With MS0, we obtain for Ag2PbI4 (C2/m) an average volume per atom of 39 Å3/atom.
With PBEsol, we obtain for ordered Sc₀.₅Al₀.₅N (R3m, #160) (at 16 gigapascals) (remark: doubtful) a hole effective mass (harmonic mean over directions) of 2.175 mₑ.
Calculations on NaSbOCl4 (C2/m) with rVV10 yield a compression modulus of 28 GPa.
With vdW-DF-cx, we obtain for HgAl2SeTe3 (P1) an E_f of -0.5 eV per atom.
Calculations on Ti₄RuCu₃ (P4mm, #99) with PBEsol yield an elastic stiffness constant C33 of 184.4 GPa, an elastic stiffness constant C44 of 92.91 GPa, a Hill-averaged Poisson ratio of 0.338, a longitudinal wave speed cL in a polycrystal of 5.660 km/s, a transverse sound velocity vt of the polycrystalline aggregate of 2.800 km/s and a Debye temperature (elastic) of 388.1 K.
With HSEsol+SOC, we obtain for CaCu₂AlS₄ (I4̄2m, #121) a calculated band-gap energy of 0.0 eV.
With HSE06, we obtain for Ti2RuZn (P4/mmm) a calculated band-gap energy of 0.0 eV.
Calculations on Mg₃N₂ (magnesium nitride) (P6₃/mmc, #194) (+3% (0001) biaxial strain, out-of-plane dimension fixed) with PET-MAD-S 1.6 (machine-learned potential) yield a strain energy Es of 20.07 meV atom⁻¹ and an average in-plane stress (tensile positive) of 7.936 GPa.
Calculations on Rb₂Ca₂SbBi (P4mm, #99) (keeping the K₂Ca₂SbBi lattice) with AK13 yield a calculated band-gap energy of 2.8 eV.
Calculations on WPt8 (I4/mmm) with r2SCAN+SOC yield an E_f of -0.2 eV per atom.
With PET-OMat-S (machine-learned potential), we obtain for WMn2Pt (P4/mmm) (+0.8% uniaxial strain along [110]) an average volume per atom of 14 Å3/atom.
With r2SCAN+rVV10, we obtain for Ca₅MgSSe₅ (Cm, #8) (remark: doubtful: it includes the strain energy of another functional's geometry) an E_f of -2.2 eV per atom.
With TM, we obtain for VSCl (C2/m, #12) a net magnetic moment μ of 0.2 Bohr magnetons per atom.
Calculations on TiFe2Ga (Fm-3m) with PBEsol yield a net magnetic moment μ of 0.2 Bohr magnetons per atom.
With PBEsol, we obtain for RhIn₂ (P4/mmm, #123) (keeping the CoIn₂ lattice) a ρλ figure of merit for basal-plane transport of 7.995 10⁻¹⁶ Ω m² and a product of resistivity and electron mean free path along the c direction of 19.36 10⁻¹⁶ Ω m².
Calculations on ordered Sc₀.₆₂₅Ga₀.₃₇₅N (R3̄m, #166) with PBEsol yield an average electron effective mass of 0.43 mₑ.
Calculations on chalcopyrite silver gallium selenide with B3LYP yield an average volume per atom of 26 Å3/atom. In the lab, it shows a volume of 24.26 Å³/atom (diffraction).
Calculations on ZrTiSi2O8 (C222) with HSE06 yield a calculated band-gap energy of 3.9 eV.
Calculations on MgCdBe4Te6 (P3m1) with r2SCAN yield an average volume per atom of 26 Å3/atom.
Calculations on Ru₂AlSi (Fm3̄m, #225) (+0.5% uniaxial deformation along [110]) with LDA yield a calculated band-gap energy of 0.0 eV.
With DSH, we obtain for B3N2P (I-4m2) (at 9 GPa) a calculated direct gap Eg,dir of 2.651 eV.
With PBEsol, we obtain for TiMnAlGa (I4/mmm, #139) a compression modulus of 133 GPa.
With PBEsol, we obtain for CaIrCu (Imma, #74) an average volume per atom of 17 Å3/atom.
Calculations on BaCaMg (I4mm, #107) ((110)-plane biaxial strain: +1%) with MS1 yield an average volume per atom of 43 Å3/atom.